First-principles data

LuRe2SiC [Cmcm, no. 63], keeping the LaRe2SiC lattice / r²SCAN+rVV10 / density of states N(E) averaged over approximately EF ± 0.2 eV: 0.459 states/eV per atom
SiGa [Fm-3m, no. 225] / GGA-PBEsol / heat of formation: 0.25 eV/atom
NaMnO2 [P-1], -0.5% uniaxial strain along [001] / r²SCAN / net magnetic moment μ: 0.00 μ_B/atom
zinc aluminum selenide [I-4, no. 82], ε = -3% along [001], all other strain components zero / HSE06@PBE / theoretical Eg: 3.10 eV; vs measured: unstrained ZnAl2Se4 (I-4): band gap = 3.52 eV (13 K, optical energy gap)